Formula & Space group & Theory & Remark & Bulk modulus [GPa] & expt. \\
\hline
ThMn12-type Be12Ti & - & PBEsol, Reuss's bound at 300 K, on the crystal relaxed again in that & - & 121 & bulk modulus 136 GPa (ceramic, ultrasonic velocity) \\
sursassite Al3H3Mn2O14Si3 & - & revPBE+D3 & D3 may have made this false & 137 & - \\
hcp Sc & #194 & PBE+D3 & - & 58 & bulk modulus 56.6 GPa (α, close-packed hexagonal, 300 K) \\
B2CNi2Y & #139 & PBEsol, Reuss's bound at 300 K, on the crystal relaxed again in that & - & 192 & bulk modulus 180 GPa (body-centred tetragonal borocarbide, single crystal, resonant ultrasound spectroscopy) \\
cubic Laves phase Al2Y & - & SCAN & - & 84 & bulk modulus 80 GPa \\
CuCrO2 & R-3m & DFT-PBE & - & 150 & bulk modulus 156 GPa (3-layer polytype, powder, synchrotron XRD in diamond anvil cell) \\
K2Hg(CN)4 & Fd-3m & PBE0 & - & 16 & - \\
corundum-type V2O3 & R-3c & r2SCAN+U & - & 216 & bulk modulus 197 GPa (powder, synchrotron X-ray diffraction in helium to 18.9 GPa) \\